formula	space group	case	theory	remark	volume [Å³ per atom]	experimental value
MoSnS2Se2	P-6m2	+1% biaxial strain in the (0001) plane	rev-vdW-DF2	-	21.7	-
cubic perovskite caesium germanium bromide	-	-	PET-OMat-S (machine-learned potential)	-	35.4	-
lead zirconium oxide	Amm2	-1.6% biaxial strain in the (001) plane	DFT-PBEsol	-	14.2	unstrained PbZrO3 (Amm2): volume = 14.36 Å³/atom (diffraction)
Al4PAs2Sb	Pmm2	-	rSCAN	-	23.7	-
B1 potassium fluoride	-	-	PET-OMAD-S (machine-learned potential)	-	18.7	volume = 19.11 Å³/atom (diffraction)
Sr3MnNiO6	C2/c	-	PBE+U	-	13.5	-
WC-type MoN	P-6m2	-	PET-OMAD-S (machine-learned potential)	-	9.9	MoN (P63mc): volume = 10.01 Å³/atom (diffraction)
SiGe	Cm	-	DFT-PBEsol	-	21.9	-
Sc2Mo4Al3C3	Cmcm	+0.8% biaxial strain in the (001) plane	DFT-PBE	-	14.4	-
La2CH2	I-4m2	-	DFT (r2SCAN)	-	26.3	-
BaSrTiSnO6	Pmmm	at 5 GPa	DFT-PBE	-	13.0	-
RuNi2Pb	Fm-3m	-	DFT-PBEsol	-	14.0	-
Al3PBiSb	P3m1	-	PET-OMat-S (machine-learned potential)	-	27.8	-
calcium metaniobate	Fm-3m	-	PBE+U	-	13.8	CaNb2O6 (Pbcn): volume = 12.41 Å³/atom (diffraction)
In8As5Sb3	Cm	-	DFT-PBE	-	31.8	-
tellurium	Pm-3m	at 1.5 GPa	DFT (LDA)	-	29.7	Te (P3121) at ambient pressure: volume = 34.00 Å³/atom (diffraction)
CO2	C2	-	PW91	-	9.3	CO2 (Pa-3): volume = 14.82 Å³/atom (150 K, diffraction)
TaBiTe4	Pmn21	-0.8% biaxial strain in the (001) plane	CHGNet 0.3.0+D3(BJ) (machine-learned potential)	-	29.6	-
SnSi2CGe2	P3m1	+2% biaxial strain in the (0001) plane	DFT (LDA)	-	19.3	-
sodium metaniobate	R3m	-	DFT-PBE	-	12.7	NaNbO3 (Pbcm): volume = 11.88 Å³/atom (diffraction)
Mn	Im-3m	-	DFT-PBEsol	not the ground state	10.5	Mn (I-43m): volume = 12.21 Å³/atom (298 K, diffraction)
delafossite AgScO2	R-3m	-	DFT-PBEsol	-	13.6	-
BiSbSeTe2	R3m	-	PBE+D3(BJ)	-	30.7	-
PtPdSn8	C222	+1% uniaxial strain along [100]	DFT-PBEsol	-	23.5	-
Al3P2As	P3m1	-	DFT (r2SCAN)	-	21.3	-
Nb3Sr2BaO9	P4/mmm	+0.8% biaxial strain in the (110) plane	DFT-PBE	-	13.8	-
zirconium(IV) silicate	P63mc	-	DFT-PBE	-	23.8	ZrSiO4 (I41/amd): volume = 10.99 Å³/atom (diffraction)
GaIn5N6	P3m1	-1.5% biaxial strain in the (0001) plane	GFN1-xTB (tight binding)	-	16.2	-
LiSbCr4O8	Imm2	-	SevenNet-0 (machine-learned potential)	doubtful	11.6	-
Al4P2AsSb	Cm	-	PET-MAD-S 1.6 (machine-learned potential)	-	23.2	-
KAlO2	Fd-3m	-	WC	-	16.1	KAlO2 (Pbca): volume = 14.35 Å³/atom (300 K, diffraction)
GaInN2	P3m1	-	PET-OMat-S (machine-learned potential)	-	13.9	-